At the HSE06@PBE level, the (010) facet of orthorhombic tantalum oxide (Ta2O5) in No. 65 (13.0 Å thick film) shows a calculated Eg^dir of 3.856 eV. In the lab, bulk Ta2O5 (Amm2) shows a band gap of 4.0 eV (powder, diffuse reflectance).

At the r2SCAN level, monoclinic W-Mo compound WMo2(010) surface in No. 12 (4.4 Å thick film) shows an electronic density of states near the Fermi level (within about 0.2 eV) of 0.989 states/eV per atom.

At the PBEsol level, rhombohedral sodium silver bismuth oxide (NaAgBi2O6) in No. 146 (remark: doubtful: the cell and its end members may not have kept one structure) shows an enthalpy of mixing ΔH_mix from the R-3 end members AgBiO3 and NaBiO3 of -0.882 meV per atom.

According to PBE+D3, orthorhombic Al3As2P in No. 36 has a directionally averaged hole effective mass (harmonic mean) of 0.337 m0 and an enthalpy of mixing ΔH_mix from the P63mc end members AlP and AlAs of 2.128 meV per atom.

At the r2SCAN level, a sheet of SnGeTe3Se shows an electron work function of 5.3 eV.

According to PBEsol, wurtzite GaAs(11-20) surface (4.0 Å thick film) has a surface formation energy of 0.5 J/m^2. In the lab, GaAs (zinc-blende, F-43m) shows a surface energy of 0.86 J/m² ((110) face).

At the PBE level, Zn at the Al position (Zn_Al) in rhombohedral gallium aluminum antimonide (GaAlSb2) in No. 160 (1 in every 7 substituted) shows a cell parameter a of 4.388 angstrom, a c of 21.55 angstrom, an average distance from the dopant site to its 4 nearest neighbors of 2.650 angstrom and a relative variation of the volume per atom of -0.507 %.

At the PBE level, cubic K2PtBr6(111) surface (18.3 Å thick film) shows a VBM depth below vacuum of 6.3 eV.

According to WC, monoclinic titanium zirconium chromium nitride (Ti3ZrCrN5) in No. 8 (remark: doubtful: the k-mesh, or the interpolation on it, may be too coarse) has an electronic density of states near the Fermi level (within about 0.4 eV) of 0.461 states/eV per atom.

According to r2SCAN, a neutral Al vacancy (site 2 of 2) in dhcp Al in P63/mmc (36-atom cell) has an electronic density of states near the Fermi level (within about 0.4 eV) of 0.380 states/eV per atom.

According to PBE, C16 Zr2Ni(101) surface (8.2 Å thick film) has a surface formation energy of 1.7 J/m^2.

According to HSE06@PBE, the (001) surface of Hg3O2Cl2 in P21/c (9.6 Å film) (remark: doubtful: the cells may differ in a second way, such as a distortion that only some of them made, so their differences needn't come from the stated change) has a calculated electronic band gap of 3.2 eV.

At the PBEsol level, P at the C position (P_C) (site 3 of 3) in rhombohedral Hf3ZrC3N in No. 160 (1 in every 12 substituted) shows a cell parameter a of 3.282 angstrom, a c of 32.05 angstrom, an average distance from the dopant site to its 6 nearest neighbors of 2.434 angstrom and a relative variation of the volume per atom of 2.587 %.

According to HSE06@PBE, matlockite PbFCl(100) surface in No. 129 (8.0 Å thick film) has an electron affinity of 2.5 eV.

According to MACE-MPA-0 (machine-learned potential), the (110) surface of rock-salt TiN in Fm-3m (8.9 Å film) has a surface formation energy of 2.6 J/m^2.

At the vdW-DF-cx level, Si at the In position (Si_In) (next to 3 P and 1 Sb) in rhombohedral In4PAsSb2 in No. 160 (doped with 6.25% silicon and biaxially strained by -0.5% in the (0001) plane) shows an electronic density of states near the Fermi level (within about 0.4 eV) of 0.112 states/eV per atom.

According to PBE, Sn at the As position (Sn_As) (3-fold site) in hexagonal rhenium iron arsenide (ReFeAs) in No. 189 (1 in every 9 substituted) has a ΔE_sub of 2.0 eV.

At the HSE06@PBE level, the (11-20) surface of InGaAlAs3 in P3m1 (4.1 Å film) shows a calculated Eg^dir of 2.415 eV.

At the RPBE level, MgBC in P-6m2 shows an electronic density of states near the Fermi level (within about 0.4 eV) of 0.165 states/eV per atom.

At the PBE0@PBE level, rhombohedral NaHFCl(11-20) surface in No. 160 (10.2 Å thick film) shows an electron affinity of 1.5 eV.

At the PBE level, rock-salt BaO(110) surface (7.9 Å thick film) shows a calculated electronic band gap of 1.6 eV. When bulk BaO (Fm-3m) is measured, the band gap is 4.2 eV (single crystal).

According to PBEsol, triclinic yttrium aluminum lead silicide (Y2AlPbSi2) in No. 2 has a cell parameter a of 4.174 angstrom, a lattice parameter b of 5.481 angstrom, a c of 6.063 angstrom, a ρ of 6.074 g cm⁻³, an average nearest-neighbor distance ⟨dNN⟩ of 2.782 angstrom and an average distance between Pb and its 12 nearest neighbours of 3.145 angstrom.

At the optB86b-vdW level, a (001) film of Al-Cu compound Al2Cu (film thickness ~13 Å, {111}-oriented with respect to the parent cubic axes, Ni in place of the outermost Cu) shows a calculated electronic band gap of 0.0 eV.

According to HSE06@PBE, trigonal MgZn3S2Se2(11-20) surface in No. 156 (9.8 Å thick film) has an electron affinity of 3.2 eV.